Simulation summary

Crystal	Symmetry	Case	Functional	Remark	Calculated smallest direct gap [eV]	experiment
PbSi2N4	I-42d, No. 122	-	GFN1-xTB (tight binding)	-	1.501	-
HfSnS2Se2	-	sheet, +1.5% uniaxial strain along a shortest lattice vector, other dimensions held	HSEsol	-	1.004	-
Ga2SeS	P-6m2, No. 187	-	HSE06@PBE	-	1.874	-
RbLiCu2Te2	P-3m1	-	PBE	-	0.708	-
BaHI	P4/nmm, No. 129	shear strain of +2.25% between the [100] and [001] directions	LDA	-	2.205	-
HfZrS2Se2	P-3m1, No. 164	+2% biaxial strain parallel to (0001), zero out-of-plane strain	LDA (VWN)	-	0.914	-
zinc-blende BP	-	under uniaxial strain of -1.5% in the [111] direction	GW (G₀W₀@PBE)	-	4.147	BP (F-43m): smallest direct gap = 4.25 eV (film, photo- and electroreflectance)
3C-SiC	-	under uniaxial strain of -3% in the [110] direction	LDA	-	4.180	unstrained SiC (cubic, F-43m): smallest direct gap = 6.0 eV (300 K)
BaHgF4	R-3m, No. 166	-	rev-vdW-DF2	-	2.416	-
AlGa4As5	R3m, No. 160	-	PBE+D3	-	0.431	Al0.2Ga0.8As (alloy, F-43m): band gap = 1.7 eV (film, host layers of quantum well solar cell)
hexagonal La2O3	P-3m1	at 3 GPa	PBE+D3(BJ)	-	3.990	La2O3 (C-form, Ia-3): optical gap = 5.6 eV (film, onset of strong absorption, UV absorption edge)
In2GaSe3	-	freestanding sheet, uniaxial strain εxx = +0.5%, x ∥ shortest lattice vector	HSE06@PBE	-	2.506	-
InSbTe2Se	-	freestanding sheet, using the BiSbTe2Se cell parameters	HSE06	-	1.236	-
LaLuO3	P3m1, No. 156	-	GW (G₀W₀@PBE)	doubtful	5.465	LaLuO3 (Pnma): optical gap = 5.6 eV (at an unstated temperature, on a single crystal)
K3TeF	Pm-3m	+2.4% biaxial strain in the (001) plane	PBE+D3(BJ)	-	2.267	-
HfTiO4	Pc	-	PBEsol	-	2.946	-
InGa3O6	R3, No. 146	biaxially strained by +3% in the (0001) plane	HSE06@PBE	-	3.615	In0.5Ga1.5O3 (alloy, monoclinic beta-Ga2O3 type (dominant), C2/m): band gap = 4.55 eV (film)
Li7BiO6	R3, No. 146	-	HSEsol	-	3.449	-
Al2InN3	P-3m1, No. 164	-	GW (G₀W₀@PBE)	-	3.675	-
Ta2O5	I4/mmm, No. 139	at a pressure of 5 GPa	LDA	-	1.573	Ta2O5 (Amm2) at ambient pressure: band gap = 4.0 eV (powder, diffuse reflectance)
HfTi3O8	Cmmm, No. 65	biaxially strained by +1.5% in the (100) plane	PBE+U	-	2.299	-
cubic GaN	-	-	GW (G₀W₀@LDA)	-	3.049	band gap = 3.28 eV (zincblende, 0 K)
TiPt2S2Se4	-	freestanding sheet, uniaxial strain εxx = -1%, x ∥ shortest lattice vector	PBE	-	0.616	-
InSbTe3	Cm, No. 8	at a pressure of 0.5 GPa	PBEsol	doubtful: the gap is so narrow that the bands may be crossed or inverted	0.618	-